At the PET-MAD-S 1.6 (machine-learned potential) level, Ga2AlAs3 [No. 164] shows a formation energy from the elements of -0.10 eV per atom.

At the PBEsol on HSE06 bands + SOC level, aluminium phosphide [No. 136] ((100) biaxial strain, ε = +0.5%) shows an isotropic average of the electron mobility at T = 300 K of 328.6 cm²/(V s), a mean mobility of electrons parallel to the strained plane at T = 300 K of 389.9 cm²/(V s), a μe at 300 K (⊥ strained plane) of 205.9 cm²/(V s), a direction-averaged hole drift mobility at 300 K of 119.1 cm²/(V s), an in-plane averaged hole mobility μh (strained plane, T = 300 K) of 109.3 cm²/(V s) and a μh,⊥ (⊥ to strained plane, T = 300 K) of 138.7 cm²/(V s). As measured, unstrained AlP (phase not stated) has an electron mobility of 80 cm²/(V s) (300 K, maximum (intrinsic or purest) value).

According to DFT-PBEsol, Mg4ZnS2Te2Se [No. 8] has a one-third of the trace of the high-frequency dielectric tensor of 5.450 and a static refractive index n(0) averaged over directions of 2.335.

At the DFT-HSE06 level, VMoN2 [Pnnm] (remark: doubtful: it includes the strain energy of another functional's geometry) shows a formation energy from the elements of -0.75 eV per atom.

At the MACE-MPA-0+D3(BJ) (machine-learned potential) level, ScZnPO [No. 166] (remark: without LO-TO splitting) shows a maximum zone-center phonon frequency (no LO-TO splitting) of 480 cm-1.

According to PET-OMat-S (machine-learned potential), ScHf4Ti [Amm2] (+2.4% biaxial strain in the (100) plane) has a wavenumber of the lowest-lying optical phonon at the Brillouin zone centre (negative if imaginary) of 85.89 cm-1.

According to HSE06+BSE, vacancy-ordered double perovskite cesium hexabromozirconate has a binding energy of the lowest zero-momentum exciton of 1.426 eV and a lowest bright exciton energy of 2.814 eV.

According to PET-OMat-S (machine-learned potential), CaAg2SiSTe3 [No. 8] has an average volume per atom of 30.1 Å³/atom.

According to DFT-HSE06, RhPSe [No. 198] has a wavenumber of the lowest-lying optical phonon at the Brillouin zone centre (negative if imaginary) of 148.8 cm-1.

According to DFT (LDA), KIrS2 [No. 194] has a calculated direct band gap of 1.099 eV.

According to LDA (VWN), Ti5WCu2 [No. 139] has a near-Fermi-level density of states (DOS, window half-width ≈ 0.2 eV) of 1.361 states/eV per atom.

At the r2SCAN+rVV10 level, CsLiGeF6 [No. 149] ((0001) biaxial strain, ε = +1.5%) shows a calculated direct band gap of 7.132 eV.

According to DFT-PBEsol, CdIn2SiN4 [No. 121] has an average volume per atom of 13.5 Å³/atom.

According to DFT (LDA), TiSi2C3 [No. 119] (uniaxial [001] strain of +1.5%) has an average volume per atom of 11.1 Å³/atom.

At the vdW-DF2 level, beta-Ga2O3 [C2/m] shows an average volume per atom of 11.6 Å³/atom. In the lab, it shows a volume of 10.44 Å³/atom (273 K, diffraction).

According to DFT (LDA), MnNiAl [No. 129] has a near-Fermi-level density of states (DOS, window half-width ≈ 0.2 eV) of 0.827 states/eV per atom.